{"formula": "spinel ZnCr2O4", "case": "(001) in-plane biaxial strain of +1.2%", "xc": "DFT-PBEsol", "remark": "not the ground state", "mean atomic volume [Å3/atom]": 10.3, "measured": "unstrained ZnCr2O4 (Fd-3m): volume 10.32 Å³/atom (298 K, diffraction)"}
{"formula": "Co5Pd3Pb2Ge2", "sg": "Pmm2", "case": "at 4.5 GPa", "xc": "MACE-MPA-0 (machine-learned potential)", "mean atomic volume [Å3/atom]": 14.4}
{"formula": "marcasite-type OsP2", "xc": "DFT-PBEsol", "mean atomic volume [Å3/atom]": 14.6, "measured": "volume 14.64 Å³/atom (diffraction)"}
{"formula": "Rb2KVF6", "sg": "Fm-3m", "case": "-2.4% uniaxial strain along [111]", "xc": "DFT-PBE", "mean atomic volume [Å3/atom]": 17.8, "measured": "unstrained Rb2KVF6 (Fm-3m): volume 17.36 Å³/atom (diffraction)"}
{"formula": "Sn", "sg": "Imma", "case": "-4.5% biaxial strain in the (001) plane", "xc": "DFT-PBE", "mean atomic volume [Å3/atom]": 27.6, "measured": "unstrained Sn (I41/amd): volume 27.06 Å³/atom (298 K, diffraction)"}
{"formula": "NiCoSi4", "sg": "R-3m", "xc": "DFT-PBE", "mean atomic volume [Å3/atom]": 13.1}
{"formula": "cadmium zinc selenide CdZn4Se5", "sg": "#160", "xc": "Stillinger-Weber (force field)", "mean atomic volume [Å3/atom]": 23.7}
{"formula": "WMoS2Se2", "sg": "#187", "xc": "PBE+D3(BJ)", "mean atomic volume [Å3/atom]": 18.5}
{"formula": "barium zirconium tin oxide Ba2ZrSnO6", "sg": "#225", "xc": "DFT-PBEsol", "mean atomic volume [Å3/atom]": 14.3}
{"formula": "SnSiO4", "sg": "#47", "case": "under 5 GPa pressure", "xc": "rigid-ion Morse (force field)", "mean atomic volume [Å3/atom]": 10.0}
{"formula": "Ga2TeS", "sg": "#69", "case": "under 4.5 GPa pressure", "xc": "DFT-PBEsol", "mean atomic volume [Å3/atom]": 21.0}
{"formula": "Ti2SiGeO8", "sg": "#71", "case": "(001) in-plane biaxial strain of +1%", "xc": "PET-MAD-S 1.6 (machine-learned potential)", "mean atomic volume [Å3/atom]": 9.6}